{"formula": "rhombohedral ZnCdSe2", "sg": "R3m", "case": "neutral vacant selenium site (next to 1 Cd and 3 Zn), +2% equibiaxial strain in (0001) ∥ cubic {111}, supercell size: 28 atoms", "xc": "PBEsol", "average nearest-neighbor outward relaxation at the defect site [angstrom]": -0.040, "maximum host-atom displacement [angstrom]": 1.335}
{"formula": "cubic RuGe", "sg": "Pm-3m", "case": "neutral ruthenium antisite on the germanium site, 32 atoms/cell", "xc": "r²SCAN", "average nearest-neighbor outward relaxation at the defect site [angstrom]": 0.012, "maximum host-atom displacement [angstrom]": 0.062}
{"formula": "cubic AgKCsSbCl6", "sg": "F-43m", "xc": "PBEsol", "remark": "doubtful: it includes the strain energy of another functional's geometry", "E_f [eV atom⁻¹]": -1.30}
{"formula": "Janus PtSSe", "sg": "P3m1", "xc": "LDA", "calculated band gap [eV]": 0.00}
{"formula": "orthorhombic ReMoW2S8", "sg": "Pmm2", "xc": "GFN1-xTB (tight binding)", "remark": "doubtful: it relaxed to a cell whose proportions differ from the given one's by over 8%", "V/N [Å3/atom]": 17.3}
{"formula": "monoclinic Bi3SbTe6", "sg": "Pm", "case": "2D sheet, 1-layer", "xc": "r²SCAN+D3(BJ)", "calculated band gap [eV]": 1.14}
{"formula": "monoclinic In3ScO6", "sg": "Cm", "xc": "SCAN", "V/N [Å3/atom]": 12.9}
{"formula": "BiAsO4", "sg": "I41/a", "xc": "PBE", "E_f [eV atom⁻¹]": -1.23, "expt.": "BiAsO4 (phase not stated): formation enthalpy -795.21 kJ/mol (298.15 K)"}
{"formula": "tetragonal SnCs2Cl2I4", "sg": "I4/mmm", "xc": "PBEsol+SOC", "calculated band gap [eV]": 0.36}
{"formula": "MgCd2O3", "sg": "P3m1", "case": "(11-20) surface, 6.9 Å film", "xc": "HSE06@PBE", "VBM depth below vacuum [eV]": 6.86}
{"formula": "GaSe", "case": "2D sheet", "xc": "PBEsol", "conduction band minimum below the vacuum level [eV]": 3.81}
{"formula": "monoclinic Al3InP4", "sg": "Cm", "xc": "GFN1-xTB (tight binding)", "V/N [Å3/atom]": 22.7}
{"formula": "MoW2TeS2Se3", "case": "2D sheet", "xc": "HSE03", "remark": "doubtful: it includes the strain energy of another functional's geometry", "mixing energy relative to isostructural W2MoS3Se3 and W2MoTe3Se3 sheets [meV/atom]": 9.480}
{"formula": "orthorhombic WTa(110) surface", "sg": "Cmme", "case": "6.6 Å thick film", "xc": "r²SCAN", "work function φ [eV]": 3.98}
{"formula": "VMo4", "sg": "Fmmm", "case": "(010) surface, 8.9 Å film", "xc": "PBE", "surface energy per unit area [J/m2]": 2.79}
{"formula": "trigonal Sn3SSe5", "sg": "P3m1", "case": "neutral sulfur antisite on the selenium site (site 2 of 5), 36 atoms/cell", "xc": "PBE+D3(BJ)", "average nearest-neighbor outward relaxation at the defect site [angstrom]": -0.023, "maximum host-atom displacement [angstrom]": 0.037}
{"formula": "orthorhombic Zn3MgO4", "sg": "Pmm2", "case": "phosphorus-on-oxygen substitution (next to 1 Mg and 3 Zn), 1 out of 16", "xc": "PBE", "a-axis lattice constant [angstrom]": 3.330, "b-axis length [angstrom]": 6.615, "c [angstrom]": 4.652, "mean distance between the dopant and its 4 nearest neighbours [angstrom]": 2.321, "change in average atomic volume [%]": 3.923}
{"formula": "hexagonal Hg3Li(0001) surface", "sg": "P6_3/mmc", "case": "9.6 Å thick film", "xc": "r²SCAN", "remark": "doubtful", "mean nearest-neighbor separation [angstrom]": 2.994, "shortest interatomic distance [angstrom]": 2.892}
{"formula": "trigonal NbTa2C3(10-10) surface", "sg": "P-3m1", "case": "8.2 Å thick film", "xc": "optB88-vdW", "work function φ [eV]": 4.11}
{"formula": "cubic Sn3Si5", "sg": "P-43m", "xc": "PW91", "remark": "doubtful: it includes the strain energy of another functional's geometry", "mixing energy relative to Si and Sn in the Fd-3m structure [meV/atom]": 146.8}
{"formula": "low quartz (SiO2)", "case": "(0001) slab, 7.3 Å thick film", "xc": "HSEsol", "calculated minimum direct energy gap [eV]": 5.252, "expt.": "bulk SiO2 (P42/mnm): optical gap 8.75 eV (single crystal, 290 K, optical absorption threshold)"}
{"formula": "orthorhombic SnInLiO4", "sg": "Pmc2_1", "case": "neutral vacant lithium site, supercell size: 28 atoms, reference: pure elements", "xc": "LDA", "remark": "doubtful: it includes the strain energy of another functional's geometry", "E_form [eV]": 5.25}
{"formula": "orthorhombic Sn2NiAg5", "sg": "Pmm2", "xc": "PBE", "density of states within about 0.4 eV of the Fermi energy [states/eV per atom]": 0.352}
{"formula": "tetragonal Ni2SrGe2(100) surface", "sg": "I4/mmm", "case": "4.1 Å thick film", "xc": "PBEsol", "surface energy per unit area [J/m2]": 1.13}